Calculated properties

PET-OMAD-S (machine-learned potential) run on Rh2CuAl3 intermetallic [P4/mmm, #123] finished: incompressibility = 164 GPa
PET-OMAD-S (machine-learned potential) run on C2MoN2Ti3 [P4mm, #99] finished: incompressibility = 267 GPa
GGA-PBEsol run on Rb2Mg2AsSb [P4mm] finished: incompressibility = 24 GPa
rVV10 run on Br2H3IS3Th3 [Cm, #8] finished: incompressibility = 35 GPa
GGA-PBEsol run on AgAsMgS4 [I-4, #82] finished: incompressibility = 35 GPa
MACE-MPA-0 (machine-learned potential) run on Sn3Si2 [I41/amd] finished: incompressibility = 55 GPa
PET-OMat-S (machine-learned potential) run on CN2V2Zr [Imm2, #44] finished: incompressibility = 251 GPa
GGA-PBEsol run on Sc2CoIn intermetallic [P4/mmm, #123] finished: incompressibility = 83 GPa
r2SCAN meta-GGA run on ScCo2Pb [Fm-3m] finished: incompressibility = 104 GPa
GGA-PBEsol run on Ga2N4SiSr [I-42m, #121] finished: incompressibility = 147 GPa
MACE-MPA-0 (machine-learned potential) run on TaW5Rh2 intermetallic [P-4m2, #115] finished: incompressibility = 318 GPa
PET-OMAD-S (machine-learned potential) run on magnesium sulfate (MgSO4) [Pmn21, #31] finished: incompressibility = 77 GPa; vs experiment: MgSO4 (Cmcm): bulk modulus 64.11 GPa (neutron powder diffraction to 6.4 GPa at room temperature)